Mg34HgZnSe36 [P-3m1]
functional: r²SCAN+rVV10
average volume per atom: 20.4 Å^3/atom

Li4Mg2GeSe2 [P-3m1]
functional: r²SCANh
average volume per atom: 19.4 Å^3/atom

cubic perovskite SrVO3
functional: HSE06 hybrid DFT
average volume per atom: 11.3 Å^3/atom
lab value: volume 11.32 Å³/atom (diffraction)

YCu3Ti4O12 [Im-3]
functional: r²SCAN+U
average volume per atom: 10.2 Å^3/atom

Sr8O7(O2) [C2/c]
functional: r2SCAN meta-GGA
average volume per atom: 16.7 Å^3/atom

LaSCl [F-43m]
functional: r²SCAN+rVV10
average volume per atom: 26.5 Å^3/atom
lab value: LaSCl (Pbcm): volume 28.01 Å³/atom (diffraction)

Zr5TlB8Bi [P-6m2]
functional: r²SCAN+rVV10
average volume per atom: 13.3 Å^3/atom

Ni8Cu3ZnGa2Ge5 [Amm2]
functional: r2SCAN meta-GGA
average volume per atom: 13.1 Å^3/atom

La2CoHfO6 [C2/m]
functional: r²SCAN+U
average volume per atom: 13.2 Å^3/atom

FeAl31O48 [P1]
functional: r2SCAN meta-GGA
average volume per atom: 8.4 Å^3/atom

Pd3AsP3Se2 [Pbcn]
functional: r2SCAN meta-GGA
average volume per atom: 18.8 Å^3/atom

CaGeAs [Cmcm]
functional: r²SCAN+rVV10
average volume per atom: 25.0 Å^3/atom

Fe2RhBO6 [Pna21]
functional: r²SCAN+U
average volume per atom: 9.7 Å^3/atom

LaZn3P3 [P63/mmc]
functional: r²SCAN+rVV10
average volume per atom: 20.2 Å^3/atom

Rb5Ti8O18 [Pm]
functional: r2SCAN meta-GGA
average volume per atom: 14.1 Å^3/atom

Co2PtN [Cmcm]
functional: r2SCAN meta-GGA
average volume per atom: 10.8 Å^3/atom

CeAl4 [I4/mmm]
functional: DFT (PBEsol)
average volume per atom: 19.9 Å^3/atom

NaLa12Sn2VO24 [P1]
functional: r2SCAN meta-GGA
average volume per atom: 16.6 Å^3/atom

Mg5Sc2O8 [Immm]
functional: r2SCAN meta-GGA
average volume per atom: 10.4 Å^3/atom

Mo5Os4Ir15 [C2/m]
functional: r2SCAN meta-GGA
average volume per atom: 14.3 Å^3/atom

Sb4Te [R-3m]
functional: r²SCAN+D4
average volume per atom: 31.8 Å^3/atom

chopinite Mg3(PO4)2 [P21/c]
functional: r2SCAN meta-GGA
average volume per atom: 11.0 Å^3/atom
lab value: volume 12.18 Å³/atom (diffraction)

Zr5Ag2Sb [I4/mcm]
functional: r²SCAN+rVV10
average volume per atom: 21.6 Å^3/atom

Pb7TcS24 [Cm]
functional: r²SCAN+rVV10
average volume per atom: 25.3 Å^3/atom

rock-salt BaTe
functional: r²SCAN+rVV10
average volume per atom: 43.3 Å^3/atom
lab value: volume 42.62 Å³/atom (diffraction)

LiCaLuMg3N4 [P1]
functional: r2SCAN meta-GGA
average volume per atom: 12.3 Å^3/atom

Li2Zn3S4 [P-42m]
functional: r2SCAN meta-GGA
average volume per atom: 18.2 Å^3/atom

Sr2Sc2GeO3 [P4/nmm]
functional: r2SCAN meta-GGA
average volume per atom: 18.1 Å^3/atom

Fe2SiO4 [Pnma]
functional: HSE06 hybrid DFT
average volume per atom: 11.0 Å^3/atom
lab value: volume 10.98 Å³/atom (diffraction)

Li2AcInSe4 [I-42m]
functional: r2SCAN meta-GGA
average volume per atom: 25.3 Å^3/atom

AgCuIn2Te4 [I-42m]
functional: r²SCAN+rVV10
average volume per atom: 31.6 Å^3/atom

Y5Ni6Pd6 [Imm2]
functional: r2SCAN meta-GGA
average volume per atom: 17.5 Å^3/atom